Computed values

[DFT-PBEsol] La3KCs2Te5Se [P1, No. 1]: polycrystalline shear modulus in the Voigt-Reuss-Hill approximation = 14.58 GPa, Hill Young's modulus EH = 37.04 GPa, max. Γ phonon freq. (computed cell) = 146.8 cm⁻¹, excess enthalpy over a mechanical mixture of C2/m Cs2KLa3Te6 and C2/m Cs2KLa3Se6 = 3.664 meV atom⁻¹, Poisson's ratio from the Hill-averaged bulk and shear moduli = 0.270, longitudinal wave velocity of the polycrystalline aggregate = 3.033 km/s
[PET-MAD-S 1.6 (machine-learned potential)] Li2InAlSe2S2 [C2]: polycrystalline shear modulus in the Voigt-Reuss-Hill approximation = 20.92 GPa, Hill Young's modulus EH = 53.95 GPa, max. Γ phonon freq. (computed cell) = 440.3 cm⁻¹, excess enthalpy over a mechanical mixture of I-42m Li2InAlSe4 and I-42m Li2InAlS4 = 2.041 meV atom⁻¹, Poisson's ratio from the Hill-averaged bulk and shear moduli = 0.289, longitudinal wave velocity of the polycrystalline aggregate = 4.518 km/s
[DFT-PBEsol] CdCaRb2F6 [Fm-3m, No. 225]: polycrystalline shear modulus in the Voigt-Reuss-Hill approximation = 25.46 GPa, Hill Young's modulus EH = 66.51 GPa, second-order elastic constant C11 = 112.9 GPa, second-order elastic constant C12 = 29.25 GPa, second-order elastic constant C44 = 18.06 GPa
[PET-OMat-S (machine-learned potential)] Ni4Cr [I4/m, No. 87]: polycrystalline shear modulus in the Voigt-Reuss-Hill approximation = 104.1 GPa, Hill Young's modulus EH = 267.4 GPa, second-order elastic constant C11 = 323.6 GPa, second-order elastic constant C12 = 135.4 GPa, second-order elastic constant C13 = 164.6 GPa, second-order elastic constant C33 = 282.9 GPa
[DFT-PBEsol] AlGa2BAs4 [R3m, No. 160]: polycrystalline shear modulus in the Voigt-Reuss-Hill approximation = 46.45 GPa, Hill Young's modulus EH = 116.5 GPa, second-order elastic constant C11 = 139.5 GPa, second-order elastic constant C12 = 47.32 GPa, second-order elastic constant C13 = 40.07 GPa, second-order elastic constant C33 = 177.5 GPa
[PET-OMAD-S (machine-learned potential)] La3GeTe2 [P-3m1]: polycrystalline shear modulus in the Voigt-Reuss-Hill approximation = 22.65 GPa, Hill Young's modulus EH = 59.57 GPa, second-order elastic constant C11 = 84.15 GPa, second-order elastic constant C12 = 34.77 GPa, second-order elastic constant C13 = 43.82 GPa, second-order elastic constant C33 = 70.76 GPa
[PET-OMat-S (machine-learned potential)] InRb3H6 [Fm-3m, No. 225]: polycrystalline shear modulus in the Voigt-Reuss-Hill approximation = 7.85 GPa, Hill Young's modulus EH = 20.81 GPa, second-order elastic constant C11 = 35.39 GPa, second-order elastic constant C12 = 11.95 GPa, second-order elastic constant C44 = 5.98 GPa, Poisson's ratio from the Hill-averaged bulk and shear moduli = 0.325
[MACE-MPA-0 (machine-learned potential)] Ti3Ru [Immm]: polycrystalline shear modulus in the Voigt-Reuss-Hill approximation = 66.93 GPa, Hill Young's modulus EH = 176.4 GPa, Poisson's ratio from the Hill-averaged bulk and shear moduli = 0.318, longitudinal wave velocity of the polycrystalline aggregate = 6.207 km/s, isotropic aggregate VS = 3.206 km/s, Debye characteristic temperature from elastic data = 427.7 K
[PET-OMat-S (machine-learned potential)] Ge3As4 [Fd-3m]: polycrystalline shear modulus in the Voigt-Reuss-Hill approximation = 12.50 GPa, Hill Young's modulus EH = 34.88 GPa, second-order elastic constant C11 = 63.17 GPa, second-order elastic constant C12 = 52.07 GPa, second-order elastic constant C44 = 21.32 GPa, Poisson's ratio from the Hill-averaged bulk and shear moduli = 0.396
[DFT-PBEsol] C54 Al2Ru, at 8 GPa: polycrystalline shear modulus in the Voigt-Reuss-Hill approximation = 124.4 GPa, Hill Young's modulus EH = 312.7 GPa, Poisson's ratio from the Hill-averaged bulk and shear moduli = 0.257, longitudinal wave velocity of the polycrystalline aggregate = 7.634 km/s, isotropic aggregate VS = 4.368 km/s, Debye characteristic temperature from elastic data = 612.0 K [lab value: Al2Ru (orthorhombic TiSi2 type, Fddd) at ambient pressure: Debye temperature 520 K (ceramic, from elastic constants, ultrasonic pulse echo)]
[DFT-PBEsol] CoAgS2 [C2/m, No. 12] (remark: doubtful: it relaxed to a cell whose proportions differ from the given one's by over 8%): polycrystalline shear modulus in the Voigt-Reuss-Hill approximation = 33.84 GPa, Hill Young's modulus EH = 91.99 GPa, max. Γ phonon freq. (computed cell) = 412.1 cm⁻¹, Poisson's ratio from the Hill-averaged bulk and shear moduli = 0.359
[SevenNet-l3i5+D3(BJ) (machine-learned potential)] TaLaCa2O6 [R-3, No. 148]: polycrystalline shear modulus in the Voigt-Reuss-Hill approximation = 57.66 GPa, Hill Young's modulus EH = 149.8 GPa, second-order elastic constant C11 = 230.8 GPa, second-order elastic constant C12 = 108.8 GPa, second-order elastic constant C13 = 71.30 GPa, second-order elastic constant C33 = 174.8 GPa
[PET-OMAD-S (machine-learned potential)] Ti3Pt3Ge2Si [I-4m2]: polycrystalline shear modulus in the Voigt-Reuss-Hill approximation = 62.29 GPa, Hill Young's modulus EH = 165.6 GPa, second-order elastic constant C11 = 257.1 GPa, second-order elastic constant C12 = 93.74 GPa, second-order elastic constant C13 = 133.0 GPa, second-order elastic constant C33 = 216.9 GPa
[DFT-PBEsol] ZrGeO4 [I41/a]: polycrystalline shear modulus in the Voigt-Reuss-Hill approximation = 92.10 GPa, Hill Young's modulus EH = 242.9 GPa, second-order elastic constant C11 = 407.2 GPa, second-order elastic constant C12 = 174.8 GPa, second-order elastic constant C13 = 136.9 GPa, second-order elastic constant C33 = 323.6 GPa
[DFT-PBEsol] rubidium cyanamide (Rb2CN2) [C2/m, No. 12]: polycrystalline shear modulus in the Voigt-Reuss-Hill approximation = 10.43 GPa, Hill Young's modulus EH = 27.99 GPa, Poisson's ratio from the Hill-averaged bulk and shear moduli = 0.341, longitudinal wave velocity of the polycrystalline aggregate = 3.527 km/s, isotropic aggregate VS = 1.731 km/s
[PET-OMat-S (machine-learned potential)] Mo3Ta4 [P6/mmm, No. 191]: polycrystalline shear modulus in the Voigt-Reuss-Hill approximation = 71.77 GPa, Hill Young's modulus EH = 193.2 GPa, second-order elastic constant C11 = 328.8 GPa, second-order elastic constant C12 = 142.6 GPa, second-order elastic constant C13 = 163.2 GPa, second-order elastic constant C33 = 288.5 GPa